Formula	Symmetry	Case	Functional	Remark	Result	measured
In2NP	P3m1	at 1.5 GPa	LDA	-	density of electronic states g(E) within roughly 0.4 eV on either side of the Fermi level 0.092 states/eV per atom	-
C15 TaV2	-	-0.75% uniaxial strain along [001]	GGA-PBE	-	strain energy Es 0.297 meV per atom; uniaxial stress (+ tensile, − compressive) -0.914 GPa	-
ordered Ge0.5Si0.5O2	Cmmm	-	HSE06@PBE	-	calculated electronic band gap 5.4 eV	-
ordered CsPbCl1.5I1.5	P-4m2	-	GGA-PBE	-	unit-cell parameter a 6.098 Å; cell parameter along the c axis 12.25 Å; crystallographic density Dx 4.254 g/cm³; average nearest-neighbour interatomic distance 3.220 Å; shortest I–neighbor distance in the first coordination shell 3.082 Å; maximum first-shell bond length around iodine 3.316 Å	-
InAlSe3	R-3	-	GGA-PBEsol	-	enthalpy of formation -0.6 eV per atom	-
rock-salt ScN	Fm-3m	-2% biaxial strain in the (001) plane	GGA-PBE	-	V/N 11 A^3/atom	unstrained ScN (Fm-3m): volume 10.94 Å³/atom (diffraction)
LaIrGe3	I4mm	at 4 GPa	GGA-PBE	without LO-TO splitting	maximum zone-center phonon frequency (no LO-TO splitting) 260 1/cm	-
LaPt5	P6/mmm	-	AM05	-	density of electronic states g(E) within roughly 0.2 eV on either side of the Fermi level 0.717 states/eV per atom	-
LiAuCl2	P4/mmm	-	PET-OMat-S (machine-learned potential)	-	enthalpy of formation -0.7 eV per atom	-
tetragonal BaTiO3	P4mm	-	vdW-DF-cx	-	calculated direct band gap 2.180 eV	smallest direct gap 3.13 eV (tetragonal, single crystal, 298 K, from k^2 extrapolation, optical absorption edge)
SnZn5S6	P3m1	-	MACE-MPA-0+D3(BJ) (machine-learned potential)	-	enthalpy of formation -0.8 eV per atom	-
ordered TaW1.5Mo0.5N3	P3m1	+1% biaxial strain in the (11-20) plane	GGA-PBE	-	calculated electronic band gap 0.0 eV	-